With HSE06 with spin-orbit coupling, we obtain for RbZn4P3 (space group R-3m) (donors: 5, acceptors: 5, bias: 0.3) a theoretical difference between the lowest direct and fundamental band gaps (E_dir − Eg) of 0.10 eV and an electron density-of-states effective mass on the n side of 1.69 mₑ.
With r²SCAN, we obtain for tetragonal CuHf2Si2 (space group No. 127) a mass density of 9.89 g/cm^3, a signed distance to the hull of all other phases (positive above) of 116 meV/atom, an energy of cohesion of 5.81 eV per atom and a D(EF) of 0.26 per eV per atom.
Calculations on tetragonal Sn4BiTe3 (space group No. 139) (gap: HSE06, wavelength: 193, period: 100, width: 30, height: 150) with Meep, on r²SCAN+rVV10 yield an extinction ratio of the wire-grid polariser at a wavelength of 193 nm of 18.3 dB and a transmission of the wire grid at 193 nm of 28 %.
Calculations on Pd5Te6 (space group C2/m) with r²SCAN yield a K0 of 60 GPa.
Calculations on orthorhombic Te2SeO7 (space group No. 31) with DD-r²SCANH with spin-orbit coupling yield an excess of the smallest direct bandgap over the fundamental bandgap at the DD-r2SCANH level of 0.14 eV.
With r²SCAN+rVV10, we obtain for cubic Bi4Ag3O12 (space group No. 204) a shear elastic modulus of 51 GPa and a modulus of elasticity of 135 GPa.
Calculations on the hexagonal Sn4Pd6Sr (20-21) surface (space group No. 187) with GGA-PBEsol yield a surface energy σ of 1.0 J/m2.
Calculations on tetragonal AlKTe2 (space group No. 140) with AMSET without the carriers' screening of phonons (r²SCAN's bands fitted to HSE06's, with spin-orbit coupling) yield a relative contribution of polar optical phonons to hole scattering in the pure crystal at 600 K of 96 %, a thermoelectric power factor (PF) anisotropy ratio, best/worst axis, with hole doping optimized for the best axis (AMSET, T = 600 K) of 1.3, an AMSET best-axis power factor S²σ at optimal hole doping at 600 K of 11.6 μW/(cm K²), an electrical conductivity σ computed with AMSET for 10¹⁹ cm⁻³ hole doping at 600 K of 10 S/cm and a hole drift mobility μ computed using AMSET at a carrier density of 10¹⁹ cm⁻³ and 600 K of 6 cm2/V·s.
As measured, Ca2Sb2O7 (Fd-3m) has a volume of 12.27 Å³/atom (diffraction). With r²SCAN, we obtain for weberite calcium pyroantimonate a V/N of 13 Å^3/atom.
With r²SCAN+rVV10, we obtain for the orthorhombic vanadium(IV) oxide sulfate (100) surface a surface energy σ of 0.7 J/m2.
With Eliashberg theory (on r²SCAN's linear response, with PBEsol's spin-orbit correction), we obtain for rhombohedral Pb4As3 (space group No. 166) (spin-orbit: if heavy) an isotropic Eliashberg Tc of 1.4 K, an anisotropic Migdal–Eliashberg critical temperature Tc (r²SCAN, SOC-corrected where applicable) of 1.5 K, an electron-phonon mass enhancement parameter λ of 0.60, a logarithmic average phonon frequency ω_log in r2SCAN, including any spin-orbit correction of 8.4 meV, a Sommerfeld constant from r2SCAN with any spin-orbit coupling correction included of 9.48 mJ/(mol K²) and a defect-free London length λL calculated with r2SCAN, including the spin-orbit correction if any of 67 nm.
Experiment gives MnO (Fm-3m) a band gap of 3.6 eV (298 K). With HSE, we obtain for rock-salt MnO (space group Fm-3m) a theoretical band gap of 3.0 eV.
Calculations on YCu3Te3 (space group R-3) with r²SCAN yield a V/N of 24 Å^3/atom.
Calculations on the tetragonal gadolinium cuprate (103) surface (space group No. 139) with r²SCAN yield a surface energy σ of 1.1 J/m2.
Calculations on monoclinic scandium pyrogermanate (space group No. 14) with r²SCAN yield a formation enthalpy of -2.8 eV per atom.
With r²SCAN, we obtain for the orthorhombic Fe5Mn5Si6 (100) surface (space group No. 38) a surface energy σ of 1.9 J/m2.